First-principles data

formula & space group & case & experiment & method & remark & result \\
\hline
Ti2MoAl & Fm-3m & neutral Ti vacancy, 32-atom cell & - & DFT (PBEsol) & - & mean outward shift of the defect site's first shell of neighbours -0.084 Å; largest shift of a host atom 0.141 Å \\
luzonite-type In0.25Ga0.75As & - & - & - & r2SCAN meta-GGA & - & lattice constant a 5.779 Å \\
Al3In2P2As3 & No. 160 & - & - & DFT-LDA & - & hole mass (harmonic mean over directions) 0.216 m_e \\
ZnCu4 & No. 87 & Au incorporated on the Zn sublattice, 16.7% Au & - & DFT (PBE) & - & density of states within about 0.4 eV of the Fermi level 0.313 states/eV per atom \\
V2Nb2CN3 & No. 44 & neutral antisite Nb on the vanadium sublattice, 32-atom cell, from the pure elements & - & DFT (PBE) & doubtful: it includes the strain energy of another functional's geometry & formation energy 0.18 eV \\
β-SiC & - & (110)-oriented surface, 9.3 Å film, hydrogen-capped & bulk SiC (F-43m): band gap = 2.3 eV & r2SCAN meta-GGA & - & calculated band gap 2.41 eV \\
HgCd2Mg2Se5 & No. 5 & - & - & PET-OMat-S+D3(BJ) (machine-learned potential) & - & bulk modulus 49 GPa \\
TiCoCa3O6 & No. 167 & - & - & DFT (PBEsol) & - & volume 11.7 Å³ per atom \\
In3Na5O4 & Pmm2 & Pb substituting for In (3-fold site), 16.7% Pb & - & r2SCAN meta-GGA & - & density of states within about 0.4 eV of the Fermi level 0.097 states/eV per atom \\
Ge & R-3m & neutral Ge vacancy, under +1.6% of biaxial strain in the (111) plane, 32-atom cell, from the pure elements & Ge (Fd-3m): vacancy formation energy = 192.9 kJ/mol & PET-OMat-S (machine-learned potential) & - & formation energy 2.57 eV \\
ordered Zr0.5Ti0.5Si & No. 31 & (100)-oriented surface, 7.5 Å film & - & DFT (PBE) & - & work function 3.71 eV \\
WTaSi4 & No. 12 & Nb incorporated on the W sublattice, 25% Nb & - & DFT (PBE) & - & density of states within about 0.4 eV of the Fermi level 0.249 states/eV per atom \\
MoTaSe4 & No. 187 & - & - & PBE+D3(BJ) & - & lattice constant a 3.354 Å; lattice constant c 12.65 Å \\
B2 MnNi & No. 221 & (110)-oriented surface, 12.2 Å film & - & DFT (PBEsol) & - & work function 4.73 eV \\
AuSbTe2 & No. 160 & Co incorporated on the Au sublattice, 1 in 7 & - & DFT (PBEsol) & - & density of states within about 0.4 eV of the Fermi level 0.576 states/eV per atom \\
HgCdSeTe & No. 156 & (11-20)-oriented surface, 4.5 Å film & - & DFT (PBEsol) & - & ionization energy 5.49 eV \\